InTe [P63/mmc] was studied in r²SCAN, where its calculated least direct gap equals 0.88 eV. Measurements on InTe (P63/mmc) find a band gap of 1.8 eV (film, 2 layers, scanning tunnelling spectroscopy).

TlLiO2 [I4_1/amd] was studied in HSE06, where its calculated band gap equals 1.3 eV.

Co3Mn5B32 [P2/m] was studied in r²SCAN, where its formation energy equals -0.2 eV/atom.

NiPa [Cmcm] was studied in r²SCAN, where its shear modulus equals 29 GPa and its Young's modulus equals 80 GPa.

Within r²SCAN, the (001) facet of PtWTa2 [P4/nmm] is found to have an adsorption energy of whole H2O in r2SCAN of -0.50 eV.

Within r²SCAN, Hf3ZrO8 [P1] is found to have a calculated least direct gap of 4.48 eV.

Mg6Zr2C [P-3m1] was studied in r²SCAN, where its volume equals 21 Å³/atom.

Within r²SCAN, hexagonal TcBaO3 is found to have a volume of 14 Å³/atom.

Within r²SCAN, the (201) surface of La6Cu5Sb8 [P2221] is found to have a surface energy of 0.9 J/m2.

Rh2NaB2 [Fddd] was studied in r²SCAN, where its formation energy equals -0.3 eV/atom.

Zn2GeO4 [I-42d] (no spin) was studied in r²SCAN+rVV10, where its formation energy equals -1.8 eV/atom.

The (100) surface of Cd7Sb2Te4 [P42/nmc] was studied in r²SCAN+rVV10, where its surface energy equals 0.4 J/m2.

Rb3Mg2ZnAs3 [Pmmn] was studied in G0W0@r²SCAN, where its calculated band gap by G0W0 equals 1.95 eV.

Within HSE06, SnCoPa [F-43m] is found to have a calculated least direct gap of 1.41 eV and a calculated band gap with spin-orbit coupling of 0.66 eV.

LaBO3 [Pnma] was studied in r²SCAN, where its density equals 5.30 g/cm³, its energy above competing phases equals -69 meV/atom and its cohesive energy equals 7.07 eV/atom. In the lab, LaBO3 (high-temperature monoclinic, P21/m) shows a density of 5.12 g/cm³ (X-ray density).

The (111) facet of Co2Ta3Hf [Fmm2] (NSP calculation) was studied in r²SCAN, where its surface energy equals 2.6 J/m2.